## BaFeRhAs2(100) slab in I-4m2, 7.9 Å thick film
HSE06 results
remark: doubtful: it includes the strain energy of another functional's geometry
surface energy γ: 0.06 J/m^2

## CuGeO3, two-dimensional (2D) nanosheet
r2SCAN results
conduction band minimum below the vacuum level: 5.66 eV

## Nb2WSi6 in C222, neutral tungsten vacancy defect, 36 atoms per supercell
r2SCAN+SOC results
density of states within about 0.4 eV of the Fermi energy: 0.301 states/eV per atom

## MgCrPd6 in Pmmm, substitutional copper impurity at the chromium site, on 1 of 4 sublattice sites
r2SCAN+rVV10 results
remark: doubtful: it includes the strain energy of another functional's geometry
substitution energy E_sub: 0.51 eV

## MnRh5Se8 in I-4m2, substitutional sulfur impurity at the selenium site (next to 4 Rh), on 1 of 16 sublattice sites
PBEsol+DMFT results
largest screened d-shell local moment in the paramagnetic phase: 3.769 μB
maximum equal-time d-shell moment: 3.913 μB

## Mg3Zn2(100) slab in Immm, 8.8 Å thick film
LDA results
remark: doubtful
density of states within about 0.2 eV of the Fermi energy: 0.474 states/eV per atom

## UCrC2 in Pnma
r2SCAN results
a: 5.469 Å
b-axis lattice constant: 3.125 Å
cell parameter along the c axis: 10.68 Å
measured: a = 5.42, b = 3.22, c = 10.61 Å (on the paper's own axes)

## Hg3CdSeSTe2 in Pm
PBEsol+D3 results
remark: doubtful: it includes the strain energy of another functional's geometry
ΔH_mix relative to Hg3CdSe2Te2 (R3m) and Hg3CdS2Te2 (R3m): -0.453 meV atom⁻¹

## L12 Pt3Ag(311) slab, 3.6 Å thick film
PBEsol results
surface energy γ: 1.93 J/m^2

## Mg3RhAg in C2/c, substitutional lithium impurity at the magnesium site (next to 2 Ag, 9 Mg and 3 Rh), on 1 of 18 sublattice sites
PBEsol results
substitution energy E_sub: 0.25 eV

## Mg5Au3 in I4/mcm, substitutional zinc impurity at the gold site (next to 10 Mg), 5.56% Zn doping
PBEsol+D3(BJ) results
density of states within about 0.4 eV of the Fermi energy: 0.260 states/eV per atom

## Ba2HfZrF12 in C222
r2SCAN results
volume: 14.8 Å^3/atom